First-principles data

Ti3AlC2 (#194) by DFT (PBEsol) → volume 12.4 A^3/atom
CdBr2 (#166) by rVV10 → volume 29.5 A^3/atom
LaMn2Ge2N (#65), under biaxial strain of +2% in the (001) plane by HSE03 → volume 17.4 A^3/atom
Hf2RuCu (#225), -1.6% [110] uniaxial strain by HSE06 hybrid DFT → volume 16.9 A^3/atom
Ca3ZnO4 (Cmmm), -1.6% uniaxial strain along [001] by DFT-LDA → volume 12.1 A^3/atom
InGa4N2As3 (#160) by optPBE-vdW → volume 20.0 A^3/atom
Ni2CuAl (#123) by r²SCAN+rVV10 → volume 11.1 A^3/atom
WC-type MoP, under biaxial strain of +2% in the (11-20) plane by r2SCAN meta-GGA → volume 14.8 A^3/atom [observed: unstrained MoP (P-6m2): volume 14.35 Å³/atom (diffraction)]